{"formula": "SrZnSi2N4", "sg": "P6322", "xc": "HSE06", "computed bandgap energy [eV]": 3.16}
{"formula": "Na3Mg2Cd4P5", "sg": "R-3m", "xc": "HSE06", "computed bandgap energy [eV]": 0.84}
{"formula": "Li2BaSi", "sg": "R-3m", "xc": "r2SCANh", "computed bandgap energy [eV]": 0.00}
{"formula": "AgAlS2", "sg": "R-3m", "experiment": "AgAlS2 (I-42d): band gap 3.19 eV (the energy of the direct band-edge exciton, at 300 K, by thermoreflectance spectroscopy, on a single crystal)", "xc": "r2SCAN+rVV10", "computed bandgap energy [eV]": 1.35}
{"formula": "TlSmSe2", "sg": "R-3m", "xc": "PBE", "remark": "4f levels left out", "computed bandgap energy [eV]": 1.23}
{"formula": "Ra4BaS5", "sg": "P63/mmc", "xc": "HSE06", "computed bandgap energy [eV]": 3.19}
{"formula": "Ag2PtCl6", "sg": "P-31m", "xc": "PBE", "computed bandgap energy [eV]": 0.88}
{"formula": "WReAlSi3", "sg": "P4mm", "xc": "r2SCAN", "computed bandgap energy [eV]": 0.00}
{"formula": "ThCoB4", "sg": "P4/mmm", "xc": "r2SCAN", "computed bandgap energy [eV]": 0.00}
{"formula": "Y3PS3", "sg": "R3c", "xc": "HSE06", "computed bandgap energy [eV]": 1.59}
{"formula": "K2VO(O2)2F", "sg": "Pnma", "xc": "HSE06", "computed bandgap energy [eV]": 4.45}
{"formula": "NaInTeSe", "sg": "P63/mmc", "xc": "HSE06", "computed bandgap energy [eV]": 0.64}
{"formula": "Ag2BiO3", "sg": "Pnn2", "experiment": "optical gap 1.25 eV (roughly, at an unstated temperature, by spectroscopic ellipsometry, on a polycrystal)", "xc": "DD-r2SCANH with spin-orbit coupling", "computed bandgap energy [eV]": 1.57}
{"formula": "RbBiF4", "sg": "I41/amd", "xc": "HSE06", "computed bandgap energy [eV]": 5.89}
{"formula": "Na3LuSb2", "sg": "I-42d", "xc": "r2SCAN", "computed bandgap energy [eV]": 1.70}
{"formula": "CsNa2H3", "sg": "Immm", "xc": "HSE06", "computed bandgap energy [eV]": 3.88}
{"formula": "Ca3WO6", "sg": "R-3", "experiment": "Ca3WO6 (P21/c): band gap 3.6 eV (powder, diffuse reflectance)", "xc": "HSE06", "computed bandgap energy [eV]": 4.90}
{"formula": "K2HfCl6", "sg": "I4/m", "xc": "HSEsol", "computed bandgap energy [eV]": 5.56}
{"formula": "NiMnF4", "sg": "Cmmm", "xc": "HSE06", "computed bandgap energy [eV]": 4.50}
{"formula": "CoPt3O4", "sg": "C2/m", "xc": "r2SCAN+U", "computed bandgap energy [eV]": 0.00}
{"formula": "Rb2AgF4", "sg": "Cmce", "xc": "r2SCAN", "computed bandgap energy [eV]": 0.58}
{"formula": "Li2Fe5S8", "sg": "P2", "xc": "r2SCAN+rVV10", "computed bandgap energy [eV]": 0.41}
{"formula": "La2MgVO6", "sg": "P21/c", "xc": "r2SCAN+U", "computed bandgap energy [eV]": 1.10}
{"formula": "AgReO4", "sg": "I41/a", "xc": "DD-r2SCANH with spin-orbit coupling", "computed bandgap energy [eV]": 4.36}
{"formula": "Ba2NiCoO6", "sg": "C2/m", "xc": "r2SCAN+U", "computed bandgap energy [eV]": 1.43}
{"formula": "K2TiP2", "sg": "I-42d", "xc": "DD-r2SCANH", "computed bandgap energy [eV]": 1.33}
{"formula": "Sr4La3Sb4Cl6", "sg": "R-3m", "xc": "r2SCAN", "computed bandgap energy [eV]": 0.00}
{"formula": "titanite-type CaAlTaO5", "xc": "an optimally tuned hybrid with spin-orbit coupling", "computed bandgap energy [eV]": 6.65}
{"formula": "KOH·2H2O", "sg": "Pmm2", "xc": "r2SCAN+rVV10", "computed bandgap energy [eV]": 5.04}
{"formula": "Na2C2", "sg": "I41/acd", "xc": "DD-r2SCANH", "computed bandgap energy [eV]": 6.68}
{"formula": "CdI2", "sg": "R-3m", "experiment": "CdI2 (phase not stated): band gap 3.1 eV (bulk)", "xc": "HSE06+D3", "computed bandgap energy [eV]": 3.20}
{"formula": "TlAgP2Se6", "sg": "P-31c", "xc": "HSE06", "computed bandgap energy [eV]": 0.57}